Benchmark for Se2Br2 (P21/c)

Volume
- calculated, r2SCAN+rVV10: 31.52 Å³/atom
- calculated, r2SCAN+D4: 32.6 Å³/atom
- lab: 32.36 Å³/atom (diffraction)